formula  space group  case  observed  method  remark  result
MnTe  P63/mmc  -1.2% biaxial strain in the (0001) plane  unstrained MnTe (Fm-3m): volume = 26.73 Å³/atom (diffraction)  PET-OMat-S (machine-learned potential)  doubtful: it relaxed to a cell whose proportions differ from the given one's by over 8%  average volume per atom 23 Å³ per atom
Ag2NiSn  P4/nmm  -  -  GGA-PBE  -  average volume per atom 17 Å³ per atom
ordered Sn$_{0.1}$Si$_{0.4}$Ge$_{0.5}$  Cm, #8  ε_[001] = +1.6%, uniaxial  -  PET-OMAD-S (machine-learned potential)  -  average volume per atom 23 Å³ per atom
CdS  P6$_3$/mmc, #194  -  CdS (P63mc): band gap = 2.4 eV (295 K)  GW (G0W0@PBE)  -  calculated minimum direct band gap 1.435 eV
rutile-type IrO$_2$  -  ε_[001] = -2%, uniaxial  unstrained IrO2 (P42/mnm): volume = 10.68 Å³/atom (diffraction)  SCAN  -  average volume per atom 11 Å³ per atom
AgCu  P3m1, #156  -  -  EAM (force field)  -  average volume per atom 15 Å³ per atom
ordered Hf$_{0.5}$Zr$_{0.5}$SiO$_4$  C222, #21  -  -  GGA-PBEsol  -  average volume per atom 11 Å³ per atom
WO$_3$  P4/nmm, #129  -  -  GGA-PBE  doubtful  m$_h$* (harmonic average over directions) 1.702 m_e